Computed values

monoclinic As2SeS2 (No. 8) by HSE06 → calculated min. direct gap 2.26 eV
rhombohedral Cr4NaO2N3 (No. 166) by r²SCAN → average volume per atom 9.4 A^3/atom
orthorhombic VRhO4 (No. 30) by r²SCAN → average volume per atom 10.0 A^3/atom
bismuthinite (Bi2S3) (Pnma) by a Pourbaix diagram (r2SCAN+rVV10, with tabulated energies of ions and oxides) → maximum percentage of non-O, non-H atoms lost to dissolution or gas evolution at pH 1 from −0.7 to 0.7 V 100 %, V(O-containing solid products)/V(parent) at maximum ΔG_pbx over −0.7 to 0.7 V, pH 1 0.0, highest energy above the Pourbaix hull at pH 1 for potentials from −0.7 to 0.7 V 1.81 eV/atom
tetragonal Ir4Rh4Ta2Mg (No. 123) by PBE → E_form -0.38 eV/atom
trigonal LiKGeF6 (No. 163) by HSEsol → calculated min. direct gap 9.05 eV, mass per unit volume 3.03 g/cm3, decomposition energy ΔE_d (compound minus competing phases) -8 meV atom⁻¹
Zr5TiO2 (Pmm2) by PBEsol → E_form -1.46 eV/atom
orthorhombic SnTiS3 (No. 62) by PBEsol, quasi-harmonic to first order → orientationally averaged linear TEC α at T = 300 K (GGA-PBEsol) 17.3 ppm/°C, PBEsol mean coefficient of linear thermal expansion (CLTE) between 300 and 1000 K 17.4 ppm/°C, Grüneisen γ (PBEsol, 300 K) 0.93, isochoric thermal pressure coefficient at 300 K calculated with the PBEsol functional 1.73 MPa/K
orthorhombic SrLiP (No. 62) by r2SCAN+rVV10 → net magnetization 0.00 Bohr magnetons per atom
rhombohedral Cd2Ba5Li4S9 (No. 166) by r2SCAN+rVV10 → mass per unit volume 3.94 g/cm3, cohesion energy 4.15 eV/atom
cubic Au4Cs2Si (No. 216) by PBE → E_form -0.42 eV/atom
monoclinic BiAs2Te3I3 (No. 12) by r2SCAN+rVV10 → average volume per atom 38.5 A^3/atom